First-principles data

Q: What does r2SCAN give for substitutional arsenic on the beryllium site in beta-beryllium oxide (1 out of 16)?
A: The substitution energy is 9.67 eV.

Task: estimate the HISS+SOC result for BaCd2Cs2Se4(010) in #12 (6.7 Å thin film).
Answer: electron affinity 2.56 eV

Task: estimate the HSE12 result for LaO2SbY(100) in #107 (9.8 Å thin film).
Answer: calculated band gap 0.00 eV

As measured, Y2S3 (P21/m) has a volume of 23.57 Å³/atom (293 K, diffraction).
Task: estimate the HSE06 result for Y2S3 (yttrium sulfide) in #62.
Answer: volume 21.5 Å³ per atom

In the lab, undoped KCl (Fm-3m) shows a band gap of 8.7 eV.
Q: What does PBEsol give for substitutional oxygen on the chlorine site in rock-salt potassium chloride in #225 (x_O = 6.25%)?
A: The calculated widest gap near the Fermi level is 3.947 eV and the calculated gap between filled and empty levels is 0.000 eV.

Task: estimate the HISS result for ordered Au2Sn0.5Ge0.5Sb in #74.
Answer: density of states within about 0.4 eV of the Fermi level 0.366 states/eV per atom

Q: What does mBJ give for a neutral silicon-site vacancy (site 2 of 6) in Si6Sn in #12 (42-atom simulation cell) (remark: doubtful: the moment doesn't fit the electron count, so bands are partly filled on this k-mesh)?
A: The calculated gap between filled and empty levels is 0.000 eV.

Q: What does r2SCAN+SOC give for Mg8Pt6Sc(0001) in #148 (10.8 Å thin film)?
A: The work function is 3.32 eV.

Q: What does HSE06 give for the (100) surface of Pd8CuIn2 in C2/m (6.7 Å film)?
A: The work function is 4.39 eV.

Q: What does r2SCAN+D3(BJ) give for substitutional tellurium on the selenium site (site 3 of 4) in Nb2ReSe8W in #25 (1 out of 16)?
A: The spin polarisation near the Fermi level is -20.53 %.

Q: What does HSE06 give for Co2Ga2Y in #129 (remark: doubtful: it includes the strain energy of another functional's geometry)?
A: The formation energy is -0.18 eV per atom.

Q: What does rMS-RPBEl give for B2 MnNi in #221?
A: The density of states within about 0.4 eV of the Fermi level is 0.554 states/eV per atom, the spin polarisation near the Fermi level is -39.66 % and the largest spin moment on one atom is 3.782 μB.

Q: What does r2SCAN give for a neutral lithium-site vacancy in Cs2I6LiY in #225 (40-atom simulation cell) (remark: doubtful: the moment doesn't fit the electron count, so bands are partly filled on this k-mesh)?
A: The net spin moment of the cell is 0.522 μB and the largest spin moment on one atom is 0.040 μB.

Task: estimate the r2SCAN result for Zr2Ti2CN3 in R3m.
Answer: density of states within about 0.2 eV of the Fermi level 0.330 states/eV per atom

Q: What does PBEsol give for Y6Ga6Se2S in C2/m?
A: The formation energy is -1.24 eV per atom.

Q: What does HSE06 give for ordered Si0.25Ge0.75C in #8?
A: The density is 5.332 g/cm³, the mean distance to the nearest neighbour is 1.927 Å, the lattice constant a is 21.59 Å, the lattice constant b is 3.183 Å, the lattice constant c is 5.512 Å and the β of the conventional cell is 104.8 °.

Task: estimate the LDA result for a (001) film of InVO4 (about 7 Å thick, with Se for the outermost O).
Answer: density of states within about 0.2 eV of the Fermi level 0.427 states/eV per atom, spin polarisation near the Fermi level 43.41 % and largest spin moment on one atom 0.935 μB

Q: What does r2SCAN give for Ge2Hf2Ni(010) in #12 (7.8 Å thin film)?
A: The work function is 4.39 eV.

Task: estimate the r2SCAN result for Cs substituting for Ba in BaC2 in C2/c (12.5% Cs).
Answer: net spin moment of the cell 1 μB and largest spin moment on one atom 0.032 μB

Task: estimate the HSE06 result for CaGaLiN2(010) in #14 (6.9 Å thin film).
Answer: mean distance to the nearest neighbour 2.012 Å, distance between the film's outermost nuclei 5.277 Å and shortest distance between two atoms 1.828 Å

Q: What does r2SCAN+rVV10 give for substitutional gold on the copper site (site 1 of 2) in CoCu3Sc4 in #123 (1 out of 12)?
A: The density of states within about 0.4 eV of the Fermi level is 0.653 states/eV per atom, the spin polarisation near the Fermi level is 3.01 % and the largest spin moment on one atom is 1.286 μB.

In experiments on Ir3U (Pm-3m), the band gap is 0 eV (AuCu3 type, a metal, no gap).
Task: estimate the HSEsol result for AuCu3-type Ir3U.
Answer: calculated band gap 0.00 eV

Q: What does SevenNet-0 (machine-learned potential) give for BaMg2O8P2 in #147?
A: The bulk modulus is 65 GPa.

Task: estimate the PET-OMat-S (machine-learned potential) result for AgCu3Ti4Zr4 in #107.
Answer: volume 18.0 Å³ per atom

When B4Rh4Th (P42/nmc) is measured, a = 5.356, c = 7.538 Å (single crystal, 293 K, single-crystal X-ray diffraction).
Task: estimate the PBEsol result for B4Rh4Th in #137.
Answer: lattice constant a 5.332 Å and lattice constant c 7.494 Å

Q: What does MS-B86bl give for Sc substituting for Ti (12-fold site) in Ti5Co2 in P-1 (1 in 20)?
A: The density of states within about 0.4 eV of the Fermi level is 0.971 states/eV per atom.

Q: What does HISS give for the (110) surface of YScIrNi in F-43m (11.6 Å film)?
A: The work function is 3.55 eV.

Task: estimate the LDA result for ZrAg5 in P4/mmm.
Answer: calculated band gap 0.00 eV

Task: estimate the TM result for a neutral carbon-site vacancy (next to 6 Hf) in ordered Hf1.5Zr0.5CN in #160 (32-atom simulation cell).
Answer: density of states within about 0.4 eV of the Fermi level 0.250 states/eV per atom

Task: estimate the SevenNet-l3i5+D3(BJ) (machine-learned potential) result for a two-dimensional structure of F2O6P2Ti in #164 (2L).
Answer: cleavage energy 0.34 J/m²

Task: estimate the r2SCAN result for substitutional gallium on the iron site in L12 FeNi3 (1 out of 8).
Answer: density of states within about 0.4 eV of the Fermi level 0.584 states/eV per atom, spin polarisation near the Fermi level -52.16 %, net spin moment of the cell 37.86 μB and largest spin moment on one atom 3.209 μB

Q: What does PBEsol give for AsRu4S4Sb3 in #1?
A: The mean electron effective mass is 0.79 electron masses.